Computed values

According to DFT-PBEsol, Cs2SnF6 (space group Fm-3m) has a ΔE_f of -2.77 eV/atom.

At the DFT-HSE06 level, trigonal ScLuO3 (space group P3m1) (+2.4% biaxial strain in the (0001) plane) shows a theoretical lowest direct bandgap of 5.778 eV.

According to PET-MAD-S 1.6+D3(BJ) (machine-learned potential), CuPt-ordered InP0.5As0.5 (+0.5% uniaxial strain along [0001]) has a cell volume per atom of 26.7 Å3/atom.

According to DFT-PBEsol, monoclinic BiAlO3 (space group Cm) has a theoretical lowest direct bandgap of 1.834 eV.

According to GW (G0W0@PBEsol), trigonal ordered Sc0.5Ga0.5N (space group P3m1) (at 3 GPa) has a theoretical lowest direct bandgap of 3.124 eV.

According to DFT-PBEsol, orthorhombic ordered In0.75Ga0.25P0.25Sb0.75 (space group Pmm2) (remark: without LO-TO splitting) has a highest Γ-point phonon frequency of 279 cm^-1.

According to SCAN, LuAlO3 (space group R3m) has a cell volume per atom of 11.3 Å3/atom.

According to DFT-r2SCAN, trigonal Sc4AlBN6 (space group P3m1) has a m_e* of 0.35 m₀.

At the DFT-PBE level, rock-salt ScN (space group Fm-3m) shows a Hill-averaged shear modulus G_H of 158.6 GPa, an isotropic Young's modulus in the Voigt–Reuss–Hill (VRH) scheme of 377.0 GPa, a C11 of 395.5 GPa, a C12 of 104.7 GPa, a C44 of 168.1 GPa and a Poisson's ratio (Hill) of 0.188.

According to revPBE, tetragonal CsTiICl2 (space group P4/mmm) has a mean density of states in a window of roughly ±0.2 eV centred on E_F of 0.835 states/eV per atom, a spin polarization P close to the Fermi level of 100 % and a largest atomic spin magnetic moment of 1.824 μB.

At the DFT-PBE level, orthorhombic Hf4CP3 (space group Pmmm) shows a density of 10.21 g/cm3, a mean nearest-neighbor separation of 2.480 Å, a lattice constant a of 3.543 Å, a b-axis length of 5.118 Å, a lattice constant c of 7.345 Å and a ⟨d⟩ from the P site to its 6 NNs of 2.604 Å.

According to DFT-PBE, trigonal SrAl2Ga2 (space group P-3m1) (remark: without LO-TO splitting) has a highest Γ-point phonon frequency of 244 cm^-1.

According to DFT-PBEsol, orthorhombic MnFeNi2P2 (space group Pmn21) (+2% biaxial strain in the (001) plane) has a lattice constant a of 3.537 Å, a b-axis length of 5.647 Å, a lattice constant c of 6.549 Å, a density of 7.365 g/cm3, a mean nearest-neighbor separation of 2.176 Å and a minimum distance from Mn to its nearest neighbors of 2.236 Å.

According to MACE-MPA-0+D3(BJ) (machine-learned potential), trigonal ordered InTe0.25Se0.5S0.25 (space group P3m1) has a lowest optical phonon frequency at Γ (imaginary shown as negative) of 17.46 cm^-1.

According to LAK, bcc Fe (space group Im-3m) has a mean density of states in a window of roughly ±0.2 eV centred on E_F of 0.644 states/eV per atom, a mean Fermi speed of 5.114 10⁵ m/s, a spin polarization P close to the Fermi level of -67.09 %, a largest atomic spin magnetic moment of 2.777 μB, an orientationally averaged unscreened plasma frequency of 7.465 eV and a ⟨ρλ⟩ (orientational average) of 6.481 10⁻¹⁶ Ω m². In experiments on it, the ordered moment is 2.175 μB (α, for Fe, 300 K, spin moment) and the plasma energy is 4.09 eV (by Drude fit to optical constants).

According to MACE-MPA-0+D3(BJ) (machine-learned potential), a freestanding sheet of Bi2Se2Te (-1% biaxial strain in its plane) (remark: without LO-TO splitting) has a highest Γ-point phonon frequency of 201 cm^-1.

According to DFT-PBE, Sr2SbNbO6 (space group Pmm2) has a mean density of states in a window of roughly ±0.2 eV centred on E_F of 0.156 states/eV per atom.

At the DFT-PBEsol level, a freestanding sheet of Sc2Se2Te (+1.2% biaxial strain in its plane) shows a lowest optical phonon frequency at Γ (imaginary shown as negative) of 59.31 cm^-1.

At the RPBE level, rhombohedral B2NP (space group R3m) (remark: without LO-TO splitting) shows a highest Γ-point phonon frequency of 964 cm^-1.

At the DFT-PBEsol level, cubic FeCuMn4O8 (space group F-43m) shows a magnetic moment per atom of 0.50 μB per atom.

According to vdW-DF-cx, Cu3GeO4 (space group Cm) (remark: doubtful: it includes the strain energy of another functional's geometry) has a ΔE_f of -0.71 eV/atom.

According to HSE06@PBE, monoclinic ordered Ga0.75Al0.25P0.75As0.25 (space group Cm) (+1% biaxial strain in the (001) plane) has a theoretical band gap E_g of 1.99 eV.

At the DFT-PBEsol level, tetragonal ordered CdSe0.5S0.5 (space group P-4m2) (-0.75% biaxial strain in the (001) plane) (remark: without LO-TO splitting) shows a highest Γ-point phonon frequency of 253 cm^-1.

At the revTPSS level, MgSiN2 (space group P3m1) (on the lattice of MgGeN2) shows a theoretical lowest direct bandgap of 1.071 eV. Experiment gives MgSiN2 (Pna21) a smallest direct gap of 6.35 eV (film, optical transmittance).

At the SevenNet-0 (machine-learned potential) level, rhombohedral Tl4AsF (space group R-3m) (+1% uniaxial strain along [11-20]) shows a cell volume per atom of 28.6 Å3/atom.

According to PET-OMAD-S (machine-learned potential), orthorhombic TaNb5P6 (space group Pmm2) (remark: without LO-TO splitting) has a highest Γ-point phonon frequency of 388 cm^-1.

According to DFT-PBE, trigonal YScGaN3 (space group P3m1) (-2% biaxial strain in the (0001) plane) (remark: without LO-TO splitting) has a highest Γ-point phonon frequency of 621 cm^-1.

According to DFT (LDA), a freestanding sheet of SnBiSbTe4 has an ionization potential (IP) of 5.12 eV.

According to DFT-PBEsol, SrPbTi2O6 (space group P4/mmm) (+2.25% biaxial strain in the (001) plane) has a lattice constant a of 3.992 Å, a lattice constant c of 7.702 Å, a density of 6.582 g/cm3, a mean nearest-neighbor separation of 2.122 Å, a minimum distance from Pb to its nearest neighbors of 2.799 Å and a largest Pb–ligand distance in the first coordination shell of 2.823 Å.

According to DFT-PBE, rhombohedral Mg7SeTe6 (space group R-3m) has a cell volume per atom of 25.8 Å3/atom.

At the PBEsol0 level, cubic Li3SbS4 (space group P-43m) shows a theoretical band gap E_g of 4.45 eV.

According to PET-OMAD-S (machine-learned potential), TaN (space group P-62m) (-1.5% biaxial strain in the (0001) plane) has a strain energy of 9.854 meV atom⁻¹ and a mean in-plane stress (negative in compression) of -9.741 GPa.